First-principles data

Calculations on Ni on the Hf site in 1T-hafnium diselenide (1 in every 18 substituted) with HISS yield a calculated maximum gap around the Fermi energy of 1.001 eV and a calculated energy gap between occupied and unoccupied states of 1.001 eV. When HfSe2 (P-3m1) is measured, the band gap is 1.13 eV (n-type).

With M06-2X, we obtain for a neutral S vacancy (site 2 of 3) in Zn₆S₅Se (C222) (periodic cell with 24 atoms) a calculated maximum gap around the Fermi energy of 4.437 eV and a calculated energy gap between occupied and unoccupied states of 4.437 eV.

With mBJ, we obtain for ordered Mg₀.₅Cd₀.₅S (P4̄m2) a calculated maximum gap around the Fermi energy of 3.539 eV and a calculated energy gap between occupied and unoccupied states of 3.539 eV.

With PBEsol, we obtain for BiTaO4 (P-1) a calculated maximum gap around the Fermi energy of 2.845 eV and a calculated energy gap between occupied and unoccupied states of 2.845 eV. Experiment gives BiTaO4 (P-1) a band gap of 2.77 eV (powder, UV-visible diffuse reflectance).

Calculations on a neutral Ta vacancy (next to 1 Ni and 3 Ru) in Ta₂RuNiSi₂ (R3m) (periodic cell with 24 atoms) with HSE06 yield a calculated maximum gap around the Fermi energy of 0.305 eV, a calculated energy gap between occupied and unoccupied states of 0.189 eV, a net μ_spin per cell of 1 Bohr magnetons and a maximum local spin moment of 0.238 Bohr magnetons.

Calculations on Sb on the Te site in BeZn₃Te₄ (P4̄3m) (1 in every 16 substituted) with HSE06 yield a calculated maximum gap around the Fermi energy of 2.453 eV and a calculated energy gap between occupied and unoccupied states of 0.000 eV.

With HSE06, we obtain for neutral Te on the Sn site in Tl₂MnSnTe₄ (I4̄2m) (periodic cell with 32 atoms) (remark: not the ground state) a calculated maximum gap around the Fermi energy of 0.644 eV, a calculated energy gap between occupied and unoccupied states of 0.644 eV, a net μ_spin per cell of 20 Bohr magnetons and a maximum local spin moment of 4.637 Bohr magnetons.

With optB88-vdW, we obtain for orthorhombic calcium fluoride a calculated maximum gap around the Fermi energy of 7.863 eV and a calculated energy gap between occupied and unoccupied states of 7.863 eV. As measured, CaF2 (Fm-3m) has a band gap of 12.0 eV (298 K).

With HSE06, we obtain for a neutral F interstitial in ordered Hf₀.₅Zr₀.₂₅Ti₀.₂₅O₂ (P4̄2m) (periodic cell with 24 atoms) a calculated maximum gap around the Fermi energy of 4.825 eV and a calculated energy gap between occupied and unoccupied states of 0.000 eV.

Calculations on Dy on the Y site in wakefieldite (yttrium orthovanadate) (1 in every 6 substituted) with HSE06 (remark: doubtful) yield a calculated maximum gap around the Fermi energy of 4.306 eV. Experimentally, undoped YVO4 (I41/amd) has a band gap of 3.8 eV.

With HSE06, we obtain for Cs₂AsTe₃ (P2₁/c) a calculated maximum gap around the Fermi energy of 1.465 eV and a calculated energy gap between occupied and unoccupied states of 1.465 eV.

With r2SCANh, we obtain for Ca2ScSbO6 (P21/c) a calculated maximum gap around the Fermi energy of 5.542 eV and a calculated energy gap between occupied and unoccupied states of 5.542 eV.

With DD-RSH-CAM, we obtain for W substituting for Ga in zinc-blende GaAs (F-43m) (1 in 16) a calculated maximum gap around the Fermi energy of 0.619 eV, a calculated energy gap between occupied and unoccupied states of 0.000 eV, a net μ_spin per cell of 1 Bohr magnetons and a maximum local spin moment of 0.833 Bohr magnetons. Measurements on undoped GaAs (cubic, F-43m) find a band gap of 1.35 eV.

Calculations on a neutral Sb vacancy (site 1 of 5) in Ga₂Al₄AsSb₅ (C2) (periodic cell with 36 atoms) with HSE06 (remark: doubtful: a hybrid seldom loses a moment, so this one has probably kept a false state from its start) yield a calculated maximum gap around the Fermi energy of 0.526 eV, a calculated energy gap between occupied and unoccupied states of 0.000 eV, a net μ_spin per cell of 0.000 Bohr magnetons and a maximum local spin moment of 0.000 Bohr magnetons.

Calculations on Nb on the Zr site (site 3 of 6) in Zr₆O₁₁ (Pmm2) (with 8.33% niobium) with r2SCAN yield a calculated maximum gap around the Fermi energy of 2.405 eV and a calculated energy gap between occupied and unoccupied states of 0.302 eV.

Calculations on a neutral O vacancy (next to 1 Al, 2 Ga and 1 Zn) in Zn2Ga3AlO8 (R-3m) (28-atom cell) with LDA yield a calculated maximum gap around the Fermi energy of 1.488 eV and a calculated energy gap between occupied and unoccupied states of 1.488 eV.